{"compound": "α-CdSO4", "method": "PBE+D3", "theoretical smallest direct gap [eV]": 3.238}
{"compound": "BiInSb4Te9", "system": "two-dimensional crystal, +1.6% biaxial strain in its plane", "method": "HSE06@PBE", "theoretical band gap [eV]": 0.77}
{"compound": "LiBaF3", "space_group": "Pm-3m, No. 221", "method": "DFT (PBEsol)", "shear modulus (Hill average) [GPa]": 47.75, "Young's modulus (Hill average) [GPa]": 119.4, "elastic constant C11 [GPa]": 140.9, "elastic constant C12 [GPa]": 49.08, "elastic constant C44 [GPa]": 49.02, "experiment": "shear modulus 45.78 GPa (cubic, 293 K, Hill average of single-crystal elastic constants, ultrasonic pulse), C11 130 GPa, C12 46.5 GPa, C44 48.7 GPa"}
{"compound": "Sc", "space_group": "P6/mmm", "method": "DFT (PBE)", "density of states within about 0.4 eV of the Fermi level [states/eV per atom]": 1.818, "shear modulus (Hill average) [GPa]": 27.32, "Young's modulus (Hill average) [GPa]": 70.14, "energy relative to the hcp structure [meV/atom]": 57.20, "Poisson's ratio (Hill average)": 0.284, "longitudinal speed of sound in a polycrystal [km/s]": 5.449, "experiment": "Sc (P63/mmc): Poisson's ratio 0.279 (polycrystal, 295 K), longitudinal speed of sound 5.57 km/s (polycrystal, transducer transit time); Sc (α, P63/mmc): shear modulus 29.7 GPa; Sc (α, hcp, P63/mmc): Young's modulus 75.2 GPa (300 K)"}
{"compound": "Ba3ZrNb2O9", "space_group": "P4/mmm, No. 123", "method": "DFT (PBEsol)", "volume [Å³/atom]": 13.9}
{"compound": "ordered Hf0.5Zr0.5O2", "space_group": "P2_1/c, No. 14", "method": "DFT-LDA", "volume [Å³/atom]": 12.3}
{"compound": "ordered Zr0.5Ti0.5O2", "space_group": "I4_1/amd, No. 141", "method": "DFT (PBE)", "lattice constant a [Å]": 6.848, "lattice constant c [Å]": 6.428, "density [g/cm³]": 4.474, "mean distance to the nearest neighbour [Å]": 1.864, "shortest distance from Ti to its first shell of neighbours [Å]": 1.812, "longest distance from Ti to its first shell of neighbours [Å]": 1.812, "experiment": "Zr0.5Ti0.5O2 (orthorhombic, Pbcn): density 5.15 g/cm³ (theoretical density from unit cell)"}
{"compound": "ordered Si0.5Sn0.5", "space_group": "R3m, No. 160", "method": "DFT (PBEsol)", "density [g/cm³]": 4.529, "mean distance to the nearest neighbour [Å]": 2.594, "lattice constant a [Å]": 4.236, "lattice constant c [Å]": 72.75, "mean distance from the Sn site to its 4 nearest neighbours [Å]": 2.595}
{"compound": "ordered Mg0.75Zn0.25Te", "space_group": "Pm-3m, No. 221", "method": "PET-OMat-S (machine-learned potential)", "remark": "without LO-TO splitting", "top optical phonon [cm-1]": 175}
{"compound": "ordered Ni2Ge0.75Si0.25", "space_group": "Pmm2, No. 25", "system": "-1.5% uniaxial strain along [010]", "method": "r2SCAN meta-GGA", "lattice constant a [Å]": 3.969, "lattice constant b [Å]": 4.936, "lattice constant c [Å]": 6.867, "density [g/cm³]": 8.834, "mean distance to the nearest neighbour [Å]": 2.336, "shortest distance from Ge to its first shell of neighbours [Å]": 2.282}
{"compound": "Pb2ZrTiO6", "space_group": "P4mm, No. 99", "method": "r2SCAN meta-GGA", "remark": "doubtful: it includes the strain energy of another functional's geometry", "energy relative to the Pmm2 structure [meV/atom]": -9.23}
{"compound": "ZnBAlS4", "space_group": "I-4, No. 82", "method": "DFT-LDA", "density [g/cm³]": 3.087, "mean distance to the nearest neighbour [Å]": 2.016, "lattice constant a [Å]": 5.243, "lattice constant c [Å]": 9.057, "mean distance from the B site to its 4 nearest neighbours [Å]": 1.915}
{"compound": "CsSn2Cl5", "space_group": "I4/mcm", "system": "-1% biaxial strain in the (001) plane", "method": "DFT (PBE)", "strain normal to the (001) plane [%]": 0.789}
{"compound": "nickeline (NiAs)", "space_group": "P6_3/mmc, No. 194", "method": "DFT (PBEsol)", "resistivity times mean free path, ρλ (in the basal plane) [10⁻¹⁶ Ω m²]": 8.229, "resistivity times mean free path, ρλ (along c) [10⁻¹⁶ Ω m²]": 7.660}
{"compound": "ordered ZnSe0.5Te0.5", "space_group": "P3m1, No. 156", "method": "PBEsol+U", "hole mass (harmonic mean over directions) [m_e]": 0.272, "shear modulus (Hill average) [GPa]": 25.69, "Young's modulus (Hill average) [GPa]": 66.85, "elastic constant C11 [GPa]": 92.11, "elastic constant C12 [GPa]": 41.06}
{"compound": "GePH6F", "system": "two-dimensional crystal", "method": "TPSS", "theoretical smallest direct gap [eV]": 4.616}